## CuIn4La2Pd3 [P-4m2, no. 115]
DFT (r2SCAN) results
volume: 22.7 Å^3/atom

## AgGaSe2 [Ama2, no. 40]
MACE-MPA-0 (machine-learned potential) results
volume: 26.2 Å^3/atom
measured: AgGaSe2 (I-42d): volume = 24.26 Å³/atom (diffraction)

## MgN4SiY2 [I-42m, no. 121]
SevenNet-0 (machine-learned potential) results
volume: 14.9 Å^3/atom

## Cd3Se5Zn2 [I-4m2, no. 119]
PET-OMAD-S (machine-learned potential) results
volume: 25.7 Å^3/atom

## LaPdZn [Pnma], -1% uniaxial strain along [001]
SevenNet-l3i5 (machine-learned potential) results
volume: 22.0 Å^3/atom

## Cu5Pt [Cmmm, no. 65], at 5 GPa
EAM (force field) results
volume: 11.4 Å^3/atom

## Al4Pd5Y [P4/mmm, no. 123]
hybrid DFT (HSE06) results
volume: 15.5 Å^3/atom

## NaRuS2 [P-3m1, no. 164]
DFT-PBEsol results
volume: 17.5 Å^3/atom